First-principles data

B1 CdSe, -1.2% biaxial strain parallel to (110) | AM05 | average DOS within approximately ±0.2 eV of the Fermi level: 0.300 states/eV per atom | average electron speed at the Fermi level: 4.144 10⁵ m/s | energy difference ΔE with respect to the unstrained lattice: 2.523 meV atom⁻¹ | average of the two in-plane principal stresses (tension taken as positive): -1.377 GPa
As2Ca2SSr2 in I4/mmm | PET-OMat-S (machine-learned potential) | wavenumber of the lowest-lying optical phonon at the Brillouin zone centre (negative if imaginary): -29.79 cm⁻¹
Hg2SbPO4I2 in Pm | rVV10 | volume per atom: 22.2 Å3/atom
AuGa6La in P4/mmm | HSE06 | volume per atom: 19.9 Å3/atom
Br3SnTl in R-3, same cell size and shape as TlSnCl3 | LDA | wavenumber of the lowest-lying optical phonon at the Brillouin zone centre (negative if imaginary): 35.37 cm⁻¹
Al3BiInP3 in P3m1 | LDA | volume per atom: 23.5 Å3/atom
Ta3Ru4Cu in Pmmm | LDA | average DOS within approximately ±0.2 eV of the Fermi level: 0.353 states/eV per atom
Fe3Ge in Pm-3n | SevenNet-l3i5 (machine-learned potential) | wavenumber of the lowest-lying optical phonon at the Brillouin zone centre (negative if imaginary): 94.87 cm⁻¹
GaAsSSe3 in P1, on the lattice of GaPSSe3 | r2SCAN (remark: without LO-TO splitting) | highest-frequency Γ mode without LO–TO splitting: 389 cm⁻¹
NbPt2 in I4/mmm | HSE06 | C13: 175.1 GPa | C33: 480.9 GPa | C44: 96.11 GPa | Voigt-Reuss-Hill Poisson ratio ν_VRH: 0.351
GeSSe3Sn in P3m1 | r2SCAN+D3(BJ) | formation energy: -0.33 eV/atom
Au3Cu2Sn in C2/m | HSE06 (remark: doubtful: it relaxed to a cell whose proportions differ from the given one's by over 8%) | formation energy: -0.06 eV/atom
AsSeZr in C2/m | r2SCAN | average DOS within approximately ±0.4 eV of the Fermi level: 0.187 states/eV per atom
AuTiV2 in F-43m | MS1 | average DOS within approximately ±0.2 eV of the Fermi level: 1.179 states/eV per atom | average electron speed at the Fermi level: 2.174 10⁵ m/s
SrMg5N2Sb2 in I4/mmm | PBEsol (remark: doubtful: the cell and its end members may not have kept one structure) | mixing enthalpy with respect to Pm-3m Sr3NSb and Pm-3m Mg3NSb: 58.40 meV atom⁻¹
Bi2O2S in Pnnm, under 4 GPa pressure | PBEsol | volume per atom: 16.7 Å3/atom
MgAg2TiSe4 in I-4 | r2SCAN+D3(BJ)-ATM (remark: doubtful: it includes the strain energy of another functional's geometry) | formation energy: -0.83 eV/atom
As3GaIn3Sb in P3m1 | PBEsol (remark: without LO-TO splitting) | highest-frequency Γ mode without LO–TO splitting: 240 cm⁻¹
Rb3CuI2 in Immm | r2SCAN | wavenumber of the lowest-lying optical phonon at the Brillouin zone centre (negative if imaginary): 36.07 cm⁻¹
Ce2O2Te in P-3m1 | HSE06 | volume per atom: 21.7 Å3/atom; vs experiment: Ce2O2Te (I4/mmm): volume 21.57 Å³/atom (diffraction)
P2Zr in P6/mmm, same cell size and shape as ZrGa2 | HSE06 | theoretical band gap Eg: 0.00 eV
AgAsO4Sr in Cmcm | r2SCAN | formation energy: -1.81 eV/atom
AlO6Sb2Sc in R3m | r2SCAN | static k value: 13.0
GaTi5 in Cmmm | PBEsol | volume per atom: 16.0 Å3/atom